DFT results

Formula & Symmetry & System & Theory & Calculated smallest valence-to-conduction band gap at the same k-point [eV] & measured \\
\hline
monoclinic In$_{6}$Se$_{7}$ & P2$_{1}$/m & under biaxial strain of +2.4% in the (001) plane, other dimensions fixed & r2SCANh & 0.901 & unstrained In6Se7 (P21/m): smallest direct gap = 0.77 eV (300 K, microthermoreflectance) \\